Compound; Space group; Case; Theory; Volume [Å³ per atom]; observed
tetragonal Ca2TaO4; I4/mmm; -; MACE-MPA-0 (machine-learned potential); 13.8; -
rhombohedral Pb2Zn3S5; R3m; pressure: 3 GPa; optB88-vdW; 24.3; -
YAu2GaAl; P4/nmm; +1.6% biaxial strain in the (001) plane; DFT-r2SCAN; 19.7; -
tetragonal Cr3Al4; I4/mmm; -0.8% equibiaxial strain in (001); SCAN; 13.2; -
hexagonal YbAu2; P6/mmm; -; DFT-r2SCAN; 21.3; YbAu2 (I4/mmm): volume = 19.53 Å³/atom (diffraction)
rhombohedral Cu3Ag3In2; R-3m; -; DFT-PBEsol; 15.8; -
hexagonal GaAg3; P63/mmc; -; SevenNet-l3i5 (machine-learned potential); 17.7; -
orthorhombic CdHgSeTe; Pmm2; +3% equibiaxial strain in (010); Stillinger-Weber (force field); 31.7; -